Computed values

tetragonal PbTiO3 | PBE0 | calculated smallest direct gap: 4.296 eV
GeSi3O8 (Cmmm) | DFT (PBE) (remark: doubtful: it includes the strain energy of another functional's geometry) | formation energy: -2.27 eV/atom
W4RuNi (R-3m) | SevenNet-l3i5 (machine-learned potential) (remark: doubtful: it relaxed to a cell whose proportions differ from the given one's by over 8%; without LO-TO splitting) | highest zone-center phonon frequency: 281 cm-1
EuSn3 (Pm-3m) | r2SCAN meta-GGA (remark: not the ground state) | spin polarisation near the Fermi level: 21.66 % | largest spin moment on one atom: 6.783 μB
YCuOSe (R3m) | DFT (PBEsol) | mean electron effective mass: 0.27 m_e
TiNb2Si6 (C222) | DFT-LDA (remark: without LO-TO splitting) | highest zone-center phonon frequency: 415 cm-1
LaCuS2 (P21/c) | DFT (PBEsol) | shortest distance from S to its first shell of neighbours: 2.298 Å | longest distance from S to its first shell of neighbours: 2.514 Å
BrF3 (Cmc21), +1% uniaxial strain along [001] | r2SCAN meta-GGA | mean electron effective mass: 1.50 m_e
Ge4SSe2Te (Pm), -2% uniaxial strain along [010] | rev-vdW-DF2 (remark: doubtful) | mean electron effective mass: 0.25 m_e
La3TiAl2O9 (Cmmm), +0.8% biaxial strain in the (001) plane | r2SCAN meta-GGA | longest distance from Ti to its first shell of neighbours: 2.007 Å | strain normal to the (001) plane: -0.717 %
SnGe2Si3N8 (Pm) | SevenNet-0 (machine-learned potential) | bulk modulus: 177 GPa
NbWO4 (Cmmm), at 2 GPa | RPBE | density of states within about 0.2 eV of the Fermi level: 0.504 states/eV per atom
GdB12 (Fm-3m), +2% uniaxial strain along [110] | DFT (PBEsol) | net magnetic moment: 0.53 μB/atom
CoNiGe2 (Pmc21) | DFT (PBE) | density of states within about 0.2 eV of the Fermi level: 0.328 states/eV per atom
CSi3O8 (P3m1) | MACE-MPA-0+D3(BJ) (machine-learned potential) | lowest optical phonon at the zone centre (negative if imaginary): -210.5 cm⁻¹
YInOSe (R3m) | MACE-MPA-0 (machine-learned potential) | lowest optical phonon at the zone centre (negative if imaginary): 73.43 cm⁻¹
hcp Mg (P63/mmc), +1.5% uniaxial strain along [11-20] | DFT (PBEsol) | volume: 22.5 Å³/atom; vs observed: unstrained Mg (P63/mmc): volume 23.24 Å³/atom (diffraction)
TaNbP2 (P-6m2) | optB88-vdW | density of states within about 0.2 eV of the Fermi level: 0.220 states/eV per atom
MgZnSSe (P3m1) | DFT-LDA | static dielectric constant: 8.2
Ga3AlN2P2 (Cmm2), +3.6% biaxial strain in the (001) plane | DFT (PBEsol) (remark: without LO-TO splitting) | highest zone-center phonon frequency: 508 cm-1
SnSSe, sheet | DFT (PBE) | calculated band gap: 0.20 eV
wurtzite ZnTe | PBE+D3(BJ) | volume: 28.5 Å³/atom; vs observed: volume 27.59 Å³/atom (diffraction)
Sc2BiAlO6 (R3) | GW (G0W0 from PBE) | calculated smallest direct gap: 3.749 eV
PdSeO4 (C2/c) | PBE0@PBE | calculated band gap: 3.90 eV